DFT results

ZrHf2SiC4 in P3m1 (P3m1 ordered phase, 40% dissimilar pairs) was studied in r2SCAN, where its volume equals 14.6 Å³ per atom.
Sn4Si3Ge in P3m1 (biaxial ε_∥ = -0.75%, (0001) plane) was studied in HSE06, where its strain normal to the (0001) plane equals 0.284 %.
CH6N3O4Re in P-1 was studied in r2SCAN+D3(BJ), where its volume equals 9.9 Å³ per atom. In the lab, it shows a volume of 10.30 Å³/atom (100 K, diffraction).
InSiGe2C3N in Pm was studied in LDA, where its hole mass (harmonic mean over directions) equals 0.551 m_e.
Within PBEsol, cubic MoBaO3 is found to have a calculated band gap of 0.00 eV.
Ni4PdCo in C2/m (ε = +3% along [100], all other strain components zero) was studied in HSE06 (remark: doubtful: the cells may be in different spin or electronic states, so their differences needn't come from the stated change), where its density of states within about 0.2 eV of the Fermi level equals 0.232 states/eV per atom, its spin polarisation near the Fermi level equals -7.15 % and its largest spin moment on one atom equals 2.136 μB.
lanthanum yttriate in R-3 (+1.5% equibiaxial strain in (11-20), other strain components zero) was studied in DD-PBE0, where its calculated band gap equals 6.19 eV.
chalcopyrite copper indium selenide in I-42d was studied in PET-OMAD-S (machine-learned potential), where its energy of formation equals -0.40 eV per atom. Measurements on it find a formation enthalpy of -0.52 eV/atom.
Within LDA, strontium dioxide in I4/mmm (+1% axial strain in the [100] direction) is found to have an energy relative to the unstrained cell of 0.649 meV/atom and a uniaxial stress, positive in tension of 1.568 GPa.
Zr2HfGeO8 in Cmmm was studied in MS1, where its volume equals 12.0 Å³ per atom.
CsLaSeTe in R3m was studied in PBEsol, where its calculated band gap equals 1.60 eV.
HgPt2Sc in P4/mmm was studied in PET-MAD-S 1.6 (machine-learned potential), where its energy of formation equals -0.81 eV per atom.
Within PBEsol, Al8Ru2Ni3Rh3 in P4/mmm is found to have an elastic constant C33 of 315.4 GPa, an elastic constant C44 of 126.1 GPa, a Poisson's ratio (Hill average) of 0.285, a longitudinal speed of sound in a polycrystal of 6.708 km/s, a transverse speed of sound in a polycrystal of 3.677 km/s and an elastic Debye temperature of 523.8 K.
Within HSE06+D3, sulphur in C2/c is found to have a volume of 28.0 Å³ per atom. When S (Fddd) is measured, the volume is 25.76 Å³/atom (298 K, diffraction).
SrBaSbCl in R3m was studied in HSE06, where its calculated band gap equals 1.65 eV.
Within LDA, B5P2AsSb2 in P1 (P1 ordered phase, 56% dissimilar pairs) is found to have a mean electron mass of 0.29 electron masses.
Within r2SCAN, YK2AsO4 in P2/m is found to have a volume of 15.1 Å³ per atom.
Within r2SCAN, infinite-layer CuSrO2 is found to have a volume of 13.2 Å³ per atom.
Sn4H8N2S2 in C2/c (biaxial ε_∥ = +1%, (001) plane) was studied in DSH, where its calculated band gap equals 3.52 eV.
Hf3Ba4O10 in I4/mmm was studied in PBEsol, where its bulk modulus equals 147 GPa.
Within PBEsol, MoTa4Nb in C2/m is found to have an elastic Debye temperature of 270.2 K.
AlSn in P-6m2 (on the lattice of InSn) was studied in MS-PBEl, where its density of states within about 0.2 eV of the Fermi level equals 0.531 states/eV per atom.
Pb3Cd2S5 in I4/mmm (+1.5% biaxial strain in the (100) plane) was studied in PBEsol (remark: doubtful: the gap is so narrow that the bands may be inverted), where its mean electron mass equals 0.24 electron masses.
Within r2SCAN, NbAlCa2O6 in Fm-3m (remark: doubtful: two programs disagree under PBEsol) is found to have a hole mass (harmonic mean over directions) of 1.150 m_e.